According to hybrid DFT (HSE06), Ca2Nb3O8 [C2/m, monoclinic] has a calculated Eg (direct) of 1.37 eV. According to hybrid DFT (HSE06), ZnGeAsP [Cc] has a calculated Eg (direct) of 1.75 eV and a calculated electronic band gap Eg with SOC included of 1.59 eV. According to hybrid DFT (HSE06), BaTi2O5 (BT2) [C2, monoclinic] has a calculated Eg (direct) of 4.21 eV and a calculated electronic band gap Eg with SOC included of 3.68 eV. In experiments on BaTi2O5 (C2), the band gap is 3.4 eV (single crystal, optical absorption edge). According to hybrid DFT (HSE06), Ca2CdAs2 [Cmc21] has a calculated Eg (direct) of 1.62 eV and a calculated electronic band gap Eg with SOC included of 1.54 eV. Measurements on it find a band gap of 1.0 eV (UV/vis absorption). According to hybrid DFT (HSE06), Al2InP3 [Cc, monoclinic] has a calculated Eg (direct) of 2.51 eV. At the hybrid DFT (HSE06) level, SrTeO4 (strontium tellurate) [Pbcn, orthorhombic] shows a calculated Eg (direct) of 4.34 eV and a calculated electronic band gap Eg with SOC included of 4.33 eV. According to hybrid DFT (HSE06), AlCa3Na3Sb4 [P63mc, hexagonal] has a calculated Eg (direct) of 1.00 eV. At the hybrid DFT (HSE06) level, Cd7P10 [Fdd2] shows a calculated Eg (direct) of 1.86 eV. At the DFT (r2SCAN) level, LiAlO2 (lithium aluminium oxide) [P41212, tetragonal] shows a calculated Eg (direct) of 5.50 eV. At the r2SCAN+rVV10 level, LiAlSe2 (lithium aluminum diselenide) [I-42d, tetragonal] shows a calculated Eg (direct) of 3.44 eV. Measurements on LiAlSe2 (Pna21) find a band gap of 3.6 eV (powder, optical band gap). At the hybrid DFT (HSE06) level, Cd2HgS3 [Cc, monoclinic] shows a calculated Eg (direct) of 1.52 eV. At the hybrid DFT (HSE06) level, Br3H4NPb [Pnma, orthorhombic] shows a calculated Eg (direct) of 3.73 eV.